First-principles data

NaLuS₂ in No. 166; PBEsol; static permittivity 13.3
AuAl in R-3m; LDA; energy of formation -0.34 eV per atom [measured: AuAl (β): formation enthalpy -77.4 kJ/mol, or -0.401 eV/atom]
TaMoTe₄, ultrathin sheet, +1% equibiaxial in-plane strain; PBE; mean distance to the nearest neighbour 2.766 Å; height between the outermost atoms 3.738 Å; shortest distance from Te to its first shell of neighbours 2.753 Å; longest distance from Te to its first shell of neighbours 2.823 Å
CaMnN₂ in No. 194; PET-OMat-S (machine-learned potential); volume 10.9 Å³ per atom
BaSrIn2O5 in Cc, +0.5% uniaxial strain along [100]; PBE (remark: doubtful); hole mass (harmonic mean over directions) 0.766 m_e
La₃Ti₂N₃O₄ in No. 119, P = 4 GPa; PBEsol; change in volume -2.017 %
ordered Mg₀.₇₅Cd₀.₂₅O in No. 221, (001) in-plane biaxial strain of -1%; PBEsol (remark: without LO-TO splitting); top optical phonon 594 cm⁻¹
MnFeAs in P-62m, -2% biaxial strain in the (0001) plane; PBEsol; net moment 1.37 μB per atom
CdMgSSe in No. 156; PBEsol; mean electron mass 0.15 electron masses
PtNiSi in No. 6; MACE-MPA-0 (machine-learned potential); volume 13.1 Å³ per atom
PtV₂P₂Br₂ in No. 12; SevenNet-l3i5 (machine-learned potential); bulk modulus 84 GPa
ordered Hf₀.₅Ti₀.₅O₂ in No. 115; PBE0; calculated band gap 4.63 eV [measured: Hf0.5Ti0.5O2 (orthorhombic, Pbcn): optical gap 3.42 eV (nanostructure, nanocrystalline sputtered film, allowed indirect transition, optical transmission)]
γ-TaNO; PBEsol; mean electron mass 1.17 electron masses
μ-Nb₆Fe₇ in No. 166, (0001) in-plane biaxial strain of +1%; MEAM (force field); volume 14.6 Å³ per atom
CrVO₄ in No. 65; RPBE; density of states within about 0.2 eV of the Fermi level 0.366 states/eV per atom; spin polarisation near the Fermi level 99.92 %; largest spin moment on one atom 2.299 μB [measured: CrVO4 (Cmcm): ordered moment 2.1 μB (powder, for Cr, 4.2 K, low-resolution neutron diffraction)]
ordered W₀.₅Mo₀.₅S₂ in No. 51, keeping the WMoSe₄ lattice; rev-vdW-DF2; hole mass (harmonic mean over directions) 0.779 m_e